Al3Hg2 (space group No. 164)
functional: DFT (r2SCAN)
volume: 20.9 Å³ per atom

RuTa5 (space group No. 12), -1.5% biaxial strain in the (001) plane, other dimensions held
functional: BEEF-vdW
density of states N(E) averaged over approximately E_F ± 0.2 eV: 0.693 states/eV per atom

Ag5Pd (space group No. 65)
functional: PET-OMat-S (machine-learned potential)
volume: 17.3 Å³ per atom

Zr2NbPtS8 (space group Imm2)
functional: HSE06+D3(BJ)
volume: 19.5 Å³ per atom

C14H24N2NiO15P4 (space group No. 15), at 1 GPa
functional: rVV10
net magnetic moment μ: 0.03 Bohr magnetons per atom

Bi2PbLa (space group No. 123)
functional: MS-PBEl
remark: doubtful
density of states N(E) averaged over approximately E_F ± 0.2 eV: 0.593 states/eV per atom
Fermi-surface average of v_F: 7.146 10⁵ m/s

Nb6Ti2C4AsP3 (space group No. 8)
functional: DFT (PBEsol)
density of states N(E) averaged over approximately E_F ± 0.4 eV: 0.295 states/eV per atom

C3I3N3 (space group No. 167)
functional: rVV10
mass per unit volume: 3.965 g/cm3
average nearest-neighbour interatomic distance: 1.602 Å
a: 7.840 Å
unit-cell parameter c: 21.66 Å
d_avg (I site to first-shell neighbours): 2.122 Å

Pd4BaO8 (space group No. 166)
functional: DFT (PBEsol)
lowest Γ-point phonon frequency excluding acoustic modes (imaginary reported as negative): -143.8 1/cm

Co5Pt2Fe3 (space group No. 123)
functional: DFT (PBEsol)
spin polarization near the Fermi level: -53.83 %
largest on-site spin moment: 2.677 μB
local orbital moment on the most magnetic species: 0.043 μB

TaScBa2O6 (space group No. 123), -1.5% uniaxial strain along [001]
functional: PBE0
calculated E_g^dir: 3.213 eV
experimental value: unstrained TaScBa2O6 (Fm-3m): band gap 4.66 eV (powder, diffuse reflectance)

NbSr2AlO6 (space group No. 123)
functional: AM05
average electron effective mass: 0.39 m_e

MnFeIr2Co2In2 (space group I222)
functional: SevenNet-0 (machine-learned potential)
v_t (polycrystal): 1.352 km s⁻¹
Debye temperature (elastic): 187.6 K

ZnAg3Y4 (space group No. 123)
functional: PET-MAD-S 1.6 (machine-learned potential)
volume: 23.6 Å³ per atom

SrTiIrGa (space group F-43m)
functional: SCAN
average electron effective mass: 0.92 m_e

C5H8S3 (space group No. 15)
functional: r2SCAN+rVV10
average electron effective mass: 2.48 m_e